Simulation summary

TaN (space group P-62m) / DFT (r2SCAN) / K0: 327 GPa; vs expt.: bulk modulus = 288 GPa (powder, synchrotron X-ray diffraction in a diamond anvil cell)
Fe11O16 (space group P2/m) / a test of r2SCAN+U's magnetic order (no splitting calculated) (remark: not an altermagnet) / average altermagnetic spin splitting (HSE06): 0.000 eV
Sc2Te3 (space group Pbcn), spin-restricted / r2SCAN+rVV10 / V/N: 29.5 A^3/atom; vs expt.: Sc2Te3 (Fddd): volume = 29.41 Å³/atom (298 K, diffraction)
Bi2Cr2Ca (space group P21/m) / DFT (r2SCAN) / V/N: 23.9 A^3/atom
Ga4O5 (space group Cm) / DFT (r2SCAN) / crystal density: 5.82 g/cm^3 / E_hull (compound itself excluded from the hull): 52 meV atom⁻¹ / crystal binding energy relative to isolated atoms: 4.73 eV per atom / D(EF): 0.03 per eV per atom
NiCuO3 (01-15) (space group R3c) / DFT (r2SCAN) (remark: may be polar) / γ_surf: 1.40 J m⁻²
Mo2SeS3 (space group P3m1) / r2SCAN+rVV10 / elastic shear modulus: 39 GPa / modulus of elasticity: 94 GPa
VOI (space group Pmmn) / hybrid DFT (HSE06) / calculated Eg (direct): 1.89 eV
CuNiRu2O6 (space group Pc) / r2SCAN+U / total magnetic moment per atom: 0.00 μB per atom
Co5AsO8 (space group C2/m) / r2SCANh / energy gap at the r²SCANh level: 1.30 eV / minimum direct gap minus fundamental gap from r2SCANh: 0.00 eV
SnMnO3 (space group R3c) / r2SCAN+U / largest altermagnetic band splitting: 0.14 eV / mean altermagnetic band splitting: 0.033 eV / energy by which the lowest altermagnetic ordering is favored over its best non-AM competitor: 4.5 meV per magnetic atom
orthorhombic BeSiN2 / hybrid DFT (HSE06) / Heyd–Scuseria–Ernzerhof (HSE06) bulk modulus B: 240 GPa / G_HSE06: 188 GPa / elastic modulus E at the HSE06 level: 446 GPa
InMg4PSe4 (space group Cmc21) / r2SCAN+rVV10 / total magnetic moment per atom: 0.00 μB per atom
BaGeO2(SO4) (space group P21) / r2SCAN+rVV10 / V/N: 13.6 A^3/atom
Mo2ScFeMg2O8 (space group Pmma) / hybrid DFT (HSE06) / highest magnetic moment on any atom: 3.75 μ_B / μ0M: 0.00 T / energy gain of the FM state over the most stable alternative spin configuration: -16 meV per magnetic atom
LiBaBi (space group P63/mmc) / r2SCAN+rVV10 / total magnetic moment per atom: 0.00 μB per atom